ZnAlGaSe4 [I-4]; DFT-r2SCAN; volume: 24.2 Å³ per atom
W4Mo3 [Fmmm], (001) plane strained biaxially by +0.5%; DFT-PBEsol; volume: 15.7 Å³ per atom
PbZnS2 [P-6m2]; rev-vdW-DF2; volume: 27.7 Å³ per atom
HfZrTi2O8 [I-4]; SevenNet-0+D3(BJ) (machine-learned potential); volume: 10.7 Å³ per atom
CoPdTe4 [P2/m], (001) plane strained biaxially by -0.8%; DFT (LDA); volume: 22.0 Å³ per atom
SnGe3O8 [P2], +1% uniaxial strain along [001]; DFT-r2SCAN; volume: 9.9 Å³ per atom
WVC2 [Pmm2], -2.25% biaxial strain in the (100) plane; PET-MAD-S 1.6 (machine-learned potential); volume: 9.5 Å³ per atom
NaMn2O3 [R-3m]; PBE+U; volume: 15.2 Å³ per atom
ordered Sc0.5In0.5N [P3m1], (0001) plane strained biaxially by +2.4%; DFT-PBE; volume: 15.5 Å³ per atom
KBe2BO3F2 [R-3c], +2.4% uniaxial strain along [0001]; DFT-PBEsol; volume: 12.1 Å³ per atom; vs measured: unstrained KBe2BO3F2 (R-3c): volume 11.75 Å³/atom (291 K, diffraction)
TiGeO4 [P-421m], (001) plane strained biaxially by -2.25%; DFT-r2SCAN; volume: 9.6 Å³ per atom
ZrS2 [Pca21], at 7.5 GPa; PET-OMAD-S (machine-learned potential); volume: 18.1 Å³ per atom
CrFeNi2 [Pmmm]; DFT-PBE; volume: 11.3 Å³ per atom
Fe3Pt2 [P4/mmm], spin polarization neglected; DFT-PBE; volume: 12.6 Å³ per atom
Zn2SeTe [R3m]; AM05; volume: 25.4 Å³ per atom
Zn2GeSiN4 [Pc], +0.75% biaxial strain in the (001) plane; DFT-PBEsol; volume: 10.9 Å³ per atom
CsPbBr2Cl [P4/mmm], -2% biaxial strain in the (110) plane; DFT-PBE; volume: 40.6 Å³ per atom
Ga2AlSb3 [P3m1]; DFT (LDA); volume: 28.1 Å³ per atom
Rb2Sn2O3 [R-3m]; SevenNet-0 (machine-learned potential); volume: 24.9 Å³ per atom; vs measured: volume 23.07 Å³/atom (diffraction)
Ba2FeMoSe6 [I4/m], at 1.5 GPa; DFT-PBEsol (remark: doubtful); volume: 23.9 Å³ per atom
Cd6SSe2Te3 [Cm], (001) plane strained biaxially by -0.75%; PET-OMAD-S (machine-learned potential); volume: 30.3 Å³ per atom
AgBSe2 [I-42d], at 1.5 GPa; DFT-PBEsol; volume: 18.3 Å³ per atom
Al4P2AsSb [R3m]; DFT-PBE; volume: 23.7 Å³ per atom
Hf2SnO6 [P-3m1]; DFT-PBEsol; volume: 10.8 Å³ per atom
ZrWTi2C4 [R-3m], +3% biaxial strain in the (0001) plane; DFT-PBEsol; volume: 11.1 Å³ per atom
Co5Pd3Ga2Ge2 [Pmm2], at 4.5 GPa; MACE-MPA-0 (machine-learned potential); volume: 12.8 Å³ per atom
PbGe [F-43m], uniaxial strain ∥ [111]: +0.8%; DFT (LDA); volume: 31.3 Å³ per atom
In2GaAlN4 [Cm]; DFT-PBE; volume: 13.5 Å³ per atom
CdZnTe2 [Pmn21]; Stillinger-Weber (force field); volume: 31.0 Å³ per atom
La3Pt3Bi4 [I-43d]; PET-MAD-S 1.6 (machine-learned potential); volume: 26.4 Å³ per atom
ordered Sn0.75Si0.25O2 [P2/m]; DFT-r2SCAN; volume: 11.0 Å³ per atom
Fe2Co3Ni3 [Pmmm], uniaxial strain ∥ [100]: -1.2%; DFT-PBE; volume: 11.0 Å³ per atom